Computed values

Calculations on orthorhombic palladium diselenide (space group Pbca, #61) with r2SCAN0 yield an a of 5.698 Å, a unit-cell parameter b of 5.844 Å and a c-axis lattice parameter of 8.429 Å. As measured, it has a = 5.72, b = 5.8, c = 7.67 Å (diffraction, on the paper's own axes).
Calculations on monoclinic lanthanum dititanate with PBE+D3 yield an electronic dielectric constant of 5.63.
Calculations on Heusler Pd₂ZrAl (space group Fm3̄m, #225) with HSE06+D3 yield an enthalpy of formation of -1.0 eV/atom.
With PBE+D3, we obtain for 1T-PtS2 (space group P-3m1) an a of 3.583 Å and a c-axis lattice parameter of 4.662 Å. Experimentally, PtS2 (P-3m1) has a = 3.55, c = 5.03 Å (CdI2 type (C6)).